B19 TiPt (Pmma), biaxially strained by +2% in the (001) plane, cell otherwise fixed | r2SCAN+SOC | density of states within about 0.2 eV of the Fermi energy 0.892 states/eV per atom | average band velocity magnitude at EF 3.344 10⁵ m/s | total energy per atom referenced to zero strain 18.34 meV/atom | avg. in-plane stress (+ = tension) 8.929 GPa
Ti₂Al (P6₃/mmc) | HISS | V/N 16 Å³ per atom
magnesium orthogermanate (Mg₂GeO₄) (I-42m) | rigid-ion Morse (force field) (remark: doubtful: it relaxed to a cell whose proportions differ from the given one's by over 8%; without LO-TO splitting) | highest phonon wavenumber at q = 0 (without LO–TO splitting) 848 cm⁻¹ [lab value: Mg2GeO4 (Fd-3m): highest zone-centre phonon = 777 cm⁻¹ (powder, Raman)]
ordered WGe₀.₅Si₁.₅ (P4mm) | DFT-HSE06 | lowest optical phonon frequency at Γ (imaginary shown as negative) 136.8 cm⁻¹